crystal; space group; system; method; remark; result; expt.
3R-niobium(IV) selenide; R3m; -; rVV10; -; volume per atom 22.8 Å3/atom; volume = 21.62 Å³/atom (diffraction)
SnS₂ (stannic sulfide); Pbca; -; r²SCAN; -; wavenumber of the lowest-lying optical phonon at the Brillouin zone centre (negative if imaginary) 47.01 cm^-1; -
MgAgAs-type TiPtGe; -; biaxial ε_∥ = -1.5%, (110) plane; optB86b-vdW; -; "elastic strain energy 6.854 meV/atom; average in-plane stress (tensile positive) -4.233 GPa"; -
Ti₂AlSiGe; Imm2; cell parameters taken from Hf₂AlSiGe; HSE; -; theoretical energy gap 0.00 eV; -
GaAsS₃Se; P1; -; r²SCAN; without LO-TO splitting; top zone-centre optical mode 399 cm^-1; -
diamond cubic elemental tin; -; -; r²SCAN; -; "electronic density of states near the Fermi level (within about 0.4 eV) 0.062 states/eV per atom; G_Hill 25.19 GPa; modulus of elasticity (Hill average) 63.27 GPa; C11 66.82 GPa; C12 31.35 GPa; C44 31.87 GPa"; "C11 = 69 GPa (semiconducting form), C12 = 29.3 GPa (gray tin, 300 K), C44 = 36.2 GPa (semiconducting form); Sn (I41/amd): shear modulus = 19 GPa (single crystal); Sn (tetragonal (white tin), I41/amd): Young's modulus = 53 GPa"
weberite-type La₃TaO₇; Cmcm; under uniaxial strain of +1% in the [100] direction; GGA-PBEsol; -; "wavenumber of the lowest-lying optical phonon at the Brillouin zone centre (negative if imaginary) -30.54 cm^-1; direction-averaged optical dielectric constant 4.924; static refractive index n(0) averaged over directions 2.219"; -
SnSi11; P3m1; -; GGA-PBEsol; -; wavenumber of the lowest-lying optical phonon at the Brillouin zone centre (negative if imaginary) 48.29 cm^-1; -
EuGe2; I4/mmm; -; HSE12s; -; theoretical energy gap 0.00 eV; -
NiAl₄Ge; P4/mmm; -; HSE; -; formation enthalpy -0.27 eV atom⁻¹; -
Be2SnGeBi2As2; C2; -; r²SCAN+rVV10; doubtful: it includes the strain energy of another functional's geometry; formation enthalpy 0.05 eV atom⁻¹; -
AuFeO₂; R3̄m; -; GGA-PBEsol; doubtful: it relaxed to a cell whose proportions differ from the given one's by over 8%; formation enthalpy -0.84 eV atom⁻¹; -
Ba₂MgIn₃; Cm; biaxial ε_∥ = -0.75%, (001) plane; HISS; -; "electronic density of states near the Fermi level (within about 0.2 eV) 0.395 states/eV per atom; elastic strain energy 0.885 meV/atom; average in-plane stress (tensile positive) -0.594 GPa"; -
ilmenite CdSnO3; R-3; -; AM05; -; theoretical energy gap 1.19 eV; band gap = 3.07 eV (ilmenite)
ordered Sn₀.₁₂₅Si₀.₈₇₅; I4̄2m; -; vdW-DF3-opt1; -; volume per atom 21.8 Å3/atom; -
AgInS₂ (silver indium disulfide); R3̄m; -; GGA-PBEsol; -; "electronic density of states near the Fermi level (within about 0.2 eV) 0.193 states/eV per atom; ⟨v_F⟩ 3.401 10⁵ m/s"; -
BaTe (barium monotelluride); Pm3̄m; biaxial ε_∥ = -1.5%, (001) plane; PET-OMAD-S (machine-learned potential); -; "elastic strain energy 4.529 meV/atom; average in-plane stress (tensile positive) -1.349 GPa"; -
GeSbTe₃; R3m; -; rVV10; -; theoretical energy gap 0.00 eV; -
trigonal silver(I) dicyanamide; P3₁21; +4.5% shear, axes [0001] and [112̄0]; GGA-PBEsol; doubtful: the cell isn't fully relaxed; "direction-averaged optical dielectric constant 4.027; static refractive index n(0) averaged over directions 2.007"; -
Ga2AlAsSb2; Imm2; -; GGA-PBEsol; -; formation enthalpy -0.19 eV atom⁻¹; -
HfNbCSb; P6₃mc; -; r²SCAN+rVV10; -; theoretical energy gap 0.00 eV; -
KAg₃ZrSe₄; P4̄3m; -; HSE; -; "a-axis lattice constant 6.523 Å; theoretical density 4.606 g cm⁻³; mean nearest-neighbor separation 2.664 Å; d_min(Se–first shell) 2.527 Å; largest Se–ligand distance in the first coordination shell 3.122 Å"; -
MgCdGe2P3As; P1; -; r²SCAN; -; theoretical energy gap 1.52 eV; -
Pd₃Ga; Pm3̄m; -; GGA-PBEsol; -; theoretical energy gap 0.00 eV; -